DFT results

In experiments on MnSbSe2Br (Pnma), the volume is 25.57 Å³/atom (diffraction). HSE06 gives MnSbSe2Br [Pnma] (remark: not the ground state) a volume of 26.4 A^3/atom.